Computed values

| formula | symmetry | method | volume per atom [Å³ per atom] | expt. |
|---|---|---|---|---|
| SrCO3 | Ama2 | DFT (PBEsol) | 14.0 | SrCO3 (Pnma): volume 12.76 Å³/atom (diffraction) |